With PBEsol, we obtain for hexagonal tantalum tungsten nitride Ta2WN3 (space group No. 174) an average volume per atom of 11.0 Å3/atom.

With LDA, we obtain for tetragonal indium gallium nitride In3GaN4 (space group No. 115) an average volume per atom of 14.0 Å3/atom.

Calculations on ZnTe (space group F-43m) (+1% biaxial strain in the (001) plane) with PBEsol yield an average volume per atom of 28.1 Å3/atom. Experiment gives unstrained ZnTe (F-43m) a volume of 28.22 Å³/atom (diffraction).

With PET-MAD-S 1.6 (machine-learned potential), we obtain for hexagonal cadmium(II) telluride an average volume per atom of 35.2 Å3/atom. In experiments on CdTe (F-43m), the volume is 34.01 Å³/atom (diffraction).